First-principles data

| Crystal | Symmetry | Case | Method | Remark | Result | experiment |
|---|---|---|---|---|---|---|
| ZnLi3 | I4/mmm, tetragonal | in the Pd3Zn lattice | optB88-vdW | without LO-TO splitting | ω_max(Γ) 439 cm-1 | - |
| BaAlGaSiSe6 | P1 | - | r2SCAN | - | ε(0) 13 | - |
| 6H-SiC | P63mc | -1% biaxial strain in the (10-10) plane | r2SCAN | - | energy relative to the unstrained structure 3.781 meV atom⁻¹; average in-plane normal stress (+ tensile, − compressive) -5.955 GPa | - |
| rhombohedral Sb2Te3 | - | under uniaxial strain of -0.8% in the [1-100] direction | rVV10 | without LO-TO splitting | ω_max(Γ) 156 cm-1 | unstrained Sb2Te3 (rhombohedral, R-3m): highest zone-centre phonon = 165 cm⁻¹ (Raman spectroscopy) |